Computed values

SevenNet-l3i5 (machine-learned potential) predicts that Ba2ZrTiO6 (#139) has a volume of 14 Å3/atom.

WC gives m-zirconium(IV) oxide a computed direct band gap of 3.640 eV. Measurements on ZrO2 (P21/c) find a smallest direct gap of 5.3 eV (monoclinic, electron energy loss spectroscopy).

r2SCAN+D3(BJ) gives AlBN2 (#115) a computed direct band gap of 3.656 eV.

PBEsol predicts that AsSbSTe2 (#8) has a ΔHf of -0.1 eV atom⁻¹.

PET-OMat-S (machine-learned potential) predicts that Na2MnNiO4 (#119) ((100) in-plane biaxial strain of -1.6%) has a volume of 10 Å3/atom.

rev-vdW-DF2 gives V2WTi2C5 (#166) a volume of 10 Å3/atom.

PBE predicts that Co3PdTe4 (#10) ((100) in-plane biaxial strain of -2.4%) (remark: doubtful) has a longest Pd–neighbour distance in the first coordination sphere of 2.776 angstrom and a strain perpendicular to the (100) plane of 2.510 %.

PBEsol predicts that GeSiO4 (P-421m) (+1.2% biaxial strain in the (001) plane) has an a of 4.357 angstrom, a unit-cell parameter c of 5.544 angstrom, a density ρ of 5.198 g/cc, an average distance from each atom to its closest neighbor of 1.793 angstrom, a shortest Ge nearest-neighbour distance of 1.875 angstrom and a longest Ge–neighbour distance in the first coordination sphere of 1.919 angstrom.

r2SCAN+D3(BJ) gives ordered MoSe1.5Te0.5 (#44) an a of 3.359 angstrom, a b lattice parameter of 26.71 angstrom, a unit-cell parameter c of 5.811 angstrom, a density ρ of 7.088 g/cc, an average distance from each atom to its closest neighbor of 2.559 angstrom and a shortest Se nearest-neighbour distance of 2.519 angstrom.

LDA predicts that Mg2PtPd (Fm-3m) (-0.5% uniaxial strain along [111]) has a DOS near EF (about ±0.2 eV) of 0.356 states/eV per atom and a mean carrier speed at the Fermi energy of 7.959 10⁵ m/s.

PBEsol predicts that ordered Hf0.5Zr0.5O2 (#119) has a ΔE relative to the C2/m ordered structure (25% unlike pairs) of -0.553 meV atom⁻¹.

rev-vdW-DF2 gives BaPbO2 (#28) (uniaxial [100] strain of +1%) a volume of 20 Å3/atom.

PBEsol predicts that HfZr3WC5 (#160) has a DOS near EF (about ±0.2 eV) of 0.234 states/eV per atom.

EAM (force field) predicts that AgCuAl2 (#160) has a volume of 16 Å3/atom.

HSE06@PBE predicts that a 2D sheet of gallium monosulfide (biaxial in-plane strain ε = +2.4%) has a computed direct band gap of 2.625 eV.

PBE predicts that HfZrGe2O8 (#8) has an average electron effective mass of 0.62 m_0.

PBE gives GaBP2 (#160) a bulk modulus B0 of 103 GPa.

LDA gives MoSSe (#187) ((0001) in-plane biaxial strain of -1.6%) a computed bandgap of 0.7 eV. Measurements on MoSSe (P3m1) find an optical gap of 1.68 eV (film, 1 layer, photoluminescence).

PBE predicts that NaScZr2O6 (Fm-3m) has a ΔHf of -2.7 eV atom⁻¹.

PBE+D3(BJ) predicts that InGaSSe (#160) ((0001) in-plane biaxial strain of -0.8%) has a minimum optical phonon frequency ω_min at the Γ point (imaginary modes negative) of 47.82 1/cm.

rVV10 predicts that Pb4C3Ge (R3m) has a ΔHf of 1.2 eV atom⁻¹.

rev-vdW-DF2 predicts that Ge2As2STe4 (#160) (+2% biaxial strain parallel to (0001), zero out-of-plane strain) has an elastic strain energy of 6.972 meV atom⁻¹ and a ⟨σ∥⟩ (tension positive) of 2.052 GPa.

r²SCAN predicts that MgCuSn2H6 (#38) has a DOS near EF (about ±0.2 eV) of 0.122 states/eV per atom.

PBE gives AuAg9In2 (Cmmm) (+1.2% biaxial strain in the (001) plane) a computed bandgap of 0.0 eV.